Computed values

Formula, Symmetry, Theory, Remark, Result, measured
Te6 Ti5, P3̄m1, r2SCAN+rVV10, the magnetic order is undecided, largest atomic magnetic moment 1.05 μ_B; saturation magnetization 0.01 T; magnitude of the spin polarisation of the Fermi-level density of states 1 %, -
Zn2CoF6, P42/mnm, r2SCAN+U+rVV10, the magnetic order is undecided, largest atomic magnetic moment 2.64 μ_B; saturation magnetization 0.00 T; energy advantage of parallel spin alignment over the best alternative arrangement 0.0 meV per magnetic atom, -
Li2Cr2B4O9(OH)3, Pc, r2SCAN+U, -, largest atomic magnetic moment 2.39 μ_B; saturation magnetization 0.00 T; energy advantage of parallel spin alignment over the best alternative arrangement -15 meV per magnetic atom, -
BaMnNi2AlAs2, I4/mmm, DFT (r2SCAN), -, largest atomic magnetic moment 3.86 μ_B; saturation magnetization 0.00 T; magnitude of the spin polarisation of the Fermi-level density of states 0.00 %; energy advantage of parallel spin alignment over the best alternative arrangement -433 meV per magnetic atom, -
Au3 P3 Ru1, Pm, r2SCAN+rVV10, the magnetic order is undecided, largest atomic magnetic moment 0.33 μ_B; saturation magnetization 0.00 T; magnitude of the spin polarisation of the Fermi-level density of states 0.00 %; energy advantage of parallel spin alignment over the best alternative arrangement -1 meV per magnetic atom, -
Cu2 Ge1 O5 Pd1, P1̄, DFT (r2SCAN), -, largest atomic magnetic moment 0.60 μ_B; energy advantage of parallel spin alignment over the best alternative arrangement -39 meV per magnetic atom, -
C1 Cd2 Cr2, P3̄m1, DFT-PBEsol, the magnetic order is undecided, largest atomic magnetic moment 0.26 μ_B; saturation magnetization 0.00 T; magnitude of the spin polarisation of the Fermi-level density of states 0.00 %; energy advantage of parallel spin alignment over the best alternative arrangement -1 meV per magnetic atom, -
Cu1 Ni1 O4 Pt1, Imma, r2SCAN+U, -, largest atomic magnetic moment 1.57 μ_B; saturation magnetization 0.15 T; magnitude of the spin polarisation of the Fermi-level density of states 100 %; energy advantage of parallel spin alignment over the best alternative arrangement 6 meV per magnetic atom, -
Cr6 Mn1 Te12 V1, P312, DFT (r2SCAN), -, largest atomic magnetic moment 4.23 μ_B; saturation magnetization 0.54 T; magnitude of the spin polarisation of the Fermi-level density of states 68 %; energy advantage of parallel spin alignment over the best alternative arrangement 15 meV per magnetic atom, -
Ga2IrO5, C2/c, DFT (r2SCAN), the magnetic order is undecided, largest atomic magnetic moment 0.10 μ_B; saturation magnetization 0.03 T; magnitude of the spin polarisation of the Fermi-level density of states 1 %; energy advantage of parallel spin alignment over the best alternative arrangement 1 meV per magnetic atom, -
Ni2Pd6B, Pmmm, DFT-PBEsol, the magnetic order is undecided, largest atomic magnetic moment 0.78 μ_B; saturation magnetization 0.22 T; magnitude of the spin polarisation of the Fermi-level density of states 65 %; energy advantage of parallel spin alignment over the best alternative arrangement 4 meV per magnetic atom, -
Co7Ni, Fm-3m, DFT (r2SCAN), -, largest atomic magnetic moment 1.99 μ_B; saturation magnetization 1.86 T; magnitude of the spin polarisation of the Fermi-level density of states 68 %; energy advantage of parallel spin alignment over the best alternative arrangement 115 meV per magnetic atom, -
Co1 In2 Ir3 Ni1, Aem2, DFT (r2SCAN), -, largest atomic magnetic moment 2.15 μ_B; saturation magnetization 0.43 T; magnitude of the spin polarisation of the Fermi-level density of states 20 %, -
In3MoO6, Ibca, r2SCAN+U, -, largest atomic magnetic moment 1.78 μ_B; saturation magnetization 0.00 T; energy advantage of parallel spin alignment over the best alternative arrangement -5 meV per magnetic atom, -
Co1 Y1, Pnma, DFT (r2SCAN), -, largest atomic magnetic moment 1.48 μ_B; saturation magnetization 0.00 T; magnitude of the spin polarisation of the Fermi-level density of states 0.00 %; energy advantage of parallel spin alignment over the best alternative arrangement -32 meV per magnetic atom, "Co1 Y1 (amorphous): saturation moment per atom 0.3 μB (film, 4.2 K)"
Fe1 Ga2 Mn1, Pmmm, DFT (r2SCAN), -, largest atomic magnetic moment 3.36 μ_B; saturation magnetization 0.00 T; magnitude of the spin polarisation of the Fermi-level density of states 0.00 %; energy advantage of parallel spin alignment over the best alternative arrangement -73 meV per magnetic atom, -
Mn1 O5 Rh1 Se1, P2₁/c, r2SCAN+U+rVV10, the magnetic order is undecided, largest atomic magnetic moment 3.54 μ_B; saturation magnetization 0.55 T; magnitude of the spin polarisation of the Fermi-level density of states 50 %; energy advantage of parallel spin alignment over the best alternative arrangement 0.0 meV per magnetic atom, -
Cr1 Cu1 Ni2 O6, R3̄m, r2SCAN+U, -, largest atomic magnetic moment 1.94 μ_B; saturation magnetization 0.34 T; magnitude of the spin polarisation of the Fermi-level density of states 100 %; energy advantage of parallel spin alignment over the best alternative arrangement 4 meV per magnetic atom, -
CaFeIn, I4/mmm, DFT (r2SCAN), -, largest atomic magnetic moment 2.92 μ_B; saturation magnetization 0.47 T; magnitude of the spin polarisation of the Fermi-level density of states 12 %; energy advantage of parallel spin alignment over the best alternative arrangement 11 meV per magnetic atom, -
Li2CoH2, I4/mmm, r2SCAN+rVV10, -, largest atomic magnetic moment 1.24 μ_B; saturation magnetization 0.32 T; magnitude of the spin polarisation of the Fermi-level density of states 35 %; energy advantage of parallel spin alignment over the best alternative arrangement 7 meV per magnetic atom, -
As2 Mn2 Tl1, I4/mmm, DFT (r2SCAN), -, largest atomic magnetic moment 3.80 μ_B; saturation magnetization 0.00 T; magnitude of the spin polarisation of the Fermi-level density of states 0.00 %; energy advantage of parallel spin alignment over the best alternative arrangement -211 meV per magnetic atom, -
Rh1 S3 V1, P3, r2SCAN+rVV10, the magnetic order is undecided, largest atomic magnetic moment 1.86 μ_B; saturation magnetization 0.11 T; magnitude of the spin polarisation of the Fermi-level density of states 35 %; energy advantage of parallel spin alignment over the best alternative arrangement -23 meV per magnetic atom, -
Co1 Mn2 Zn1, P4/mmm, DFT (r2SCAN), -, largest atomic magnetic moment 3.82 μ_B; saturation magnetization 1.87 T; magnitude of the spin polarisation of the Fermi-level density of states 27 %; energy advantage of parallel spin alignment over the best alternative arrangement 8 meV per magnetic atom, -
Hf1 Mn2 Se4, Cmmm, r2SCAN+rVV10, -, largest atomic magnetic moment 4.33 μ_B; saturation magnetization 0.00 T; energy advantage of parallel spin alignment over the best alternative arrangement -86 meV per magnetic atom, -
As1 Nd1 O1 V1, P4/nmm, DFT (r2SCAN), 4f moments left out, largest atomic magnetic moment 1.49 μ_B; saturation magnetization 0.00 T; magnitude of the spin polarisation of the Fermi-level density of states 0.00 %; energy advantage of parallel spin alignment over the best alternative arrangement -90 meV per magnetic atom, -
Al1 Fe2 O4, C2/c, r2SCAN+U, -, largest atomic magnetic moment 3.98 μ_B; saturation magnetization 0.16 T; energy advantage of parallel spin alignment over the best alternative arrangement -70 meV per magnetic atom, -
Ni2 O5 Si1, P1̄, r2SCAN+U, the magnetic order is undecided, largest atomic magnetic moment 1.29 μ_B; saturation magnetization 0.26 T; magnitude of the spin polarisation of the Fermi-level density of states 100 %; energy advantage of parallel spin alignment over the best alternative arrangement 1 meV per magnetic atom, -
Li6 Mn9 O32 Rh7, R3̄m, r2SCAN+U, the magnetic order is undecided, largest atomic magnetic moment 2.74 μ_B; saturation magnetization 0.53 T; magnitude of the spin polarisation of the Fermi-level density of states 100 %; energy advantage of parallel spin alignment over the best alternative arrangement 3 meV per magnetic atom, -
Ce2 Co3 N2 P2, I4mm, r2SCAN+rVV10, -, largest atomic magnetic moment 0.66 μ_B; magnitude of the spin polarisation of the Fermi-level density of states 0.00 %; energy advantage of parallel spin alignment over the best alternative arrangement -34 meV per magnetic atom, -
O5 Ru2 V1, Pmn2₁, r2SCAN+U, the magnetic order is undecided, largest atomic magnetic moment 0.91 μ_B; saturation magnetization 0.18 T; magnitude of the spin polarisation of the Fermi-level density of states 7 %, -
cobalt metastannate, P6₃mc, r2SCAN+U, the magnetic order is undecided, largest atomic magnetic moment 2.52 μ_B; saturation magnetization 0.00 T, -
dicobalt boride, Pnma, DFT (r2SCAN), -, largest atomic magnetic moment 1.44 μ_B; saturation magnetization 0.96 T; magnitude of the spin polarisation of the Fermi-level density of states 50 %; energy advantage of parallel spin alignment over the best alternative arrangement 52 meV per magnetic atom, "Co2B (I4/mcm): ordered moment 0.81 μB (single crystal, for Co, magnetometry), saturation moment per atom 0.5222 μB (single crystal, easy-axis spontaneous magnetization from Arrott-Belov plots)"